Computed values

1. cubic Ga1 Ti3 (#221): PBEsol volume 16 Å³/atom; vs expt.: Ga1 Ti3 (P63/mmc): volume 16.54 Å³/atom (diffraction)